compound & space group & system & method & calculated band gap [eV] & experiment \\
\hline
Y$_{7}$Ni$_{2}$TeSe & Imm2 & -0.5% uniaxial strain along [001] & HSE06 hybrid DFT & 0.0 & - \\
Sr$_{2}$YScAg$_{4}$Zn$_{4}$ & C2/m & - & HISS & 0.0 & - \\
ilmenite-type ZnSnO3 & R-3 & at 10 GPa & QSGW & 4.9 & ZnSnO3 (R-3) at ambient pressure: band gap 3.7 eV (powder, optical absorption) \\
Cu$_{2}$GeTe$_{3}$ & Imm2 & +1% uniaxial strain along [001], other dimensions held & HSE06 hybrid DFT & 0.0 & - \\
Mn$_{2}$AlGaGe$_{2}$ & Imma & spins alternating (110) planes & MVS & 0.0 & - \\
BeHg$_{4}$Se$_{5}$ & I$\bar{4}$ & - & HSE06 hybrid DFT & 0.6 & - \\
Ta$_{4}$ReTe$_{10}$ & Cm & +2% biaxial strain in the (001) plane & HISS & 0.0 & - \\
Hf$_{3}$Zr$_{2}$RuN$_{6}$ & P3m1 & - & PBEsol+DMFT & 0.0 & - \\
Co2AgS4 & Fd-3m & - & HSE06 hybrid DFT & 0.0 & - \\
bcc Fe & - & spins parallel & DFT-LDA & 0.0 & Fe (Im-3m): band gap 0 eV (a metal, no gap) \\
GdLuO$_{3}$ & P6$_{3}$/mmc & on the lattice of GdScO3 & mTASK & 5.1 & - \\
Bi$_{4}$Sc$_{4}$Se$_{8}$TeS$_{3}$ & Pm & on the lattice of Bi4As4Se8TeS3 & HSE06+D3(BJ) & 1.3 & - \\
NaLiBeGeSe4 & I-4 & - & SCAN0 & 3.9 & - \\
YIrInGa4 & P4/mmm & - & DFT (PBEsol) & 0.0 & - \\
3R-CuInO$_{2}$ & - & +1.5% shear strain between [1-100] and [11-20] & HLE16 & 1.1 & - \\
CaSc$_{2}$Pt$_{3}$ & P4/mmm & - & mBEEF & 0.0 & - \\
half-Heusler HfIrSb & - & - & HSE12s & 1.6 & - \\
Zr4CN & Cmmm & - & MN12-SX & 0.0 & - \\
PtAgCu$_{2}$Al$_{6}$ & P3m1 & - & TM & 0.0 & - \\
Pb$_{2}$SiGe$_{2}$ & Cm & +2% uniaxial strain along [100] & r2SCAN meta-GGA & 0.0 & - \\
pyrochlore Bi$_{2}$Sn$_{2}$O$_{7}$ & Fd$\bar{3}$m & -1% biaxial strain in the (110) plane & DD-r2SCANH & 4.3 & unstrained Bi2Sn2O7 (phase not stated): optical gap 2.75 eV (Tauc plot, hydrothermal powder, UV-vis diffuse reflectance) \\
C$_{4}$H$_{5}$N$_{3}$O$_{2}$ & P1 & at 4.5 GPa & HSE06+D3(BJ) & 3.1 & - \\
fluorite-type FeSi$_{2}$ & - & +1.5% biaxial strain in the (111) plane & r2SCAN meta-GGA & 0.0 & unstrained FeSi2 (Cmce): band gap 0.88 eV (thermal gap extrapolated to 0 K, intrinsic resistivity) \\
Zr$_{4}$NO & I4$_{1}$md & -3% uniaxial strain along [001], other dimensions held & SCAN+rVV10 & 0.0 & - \\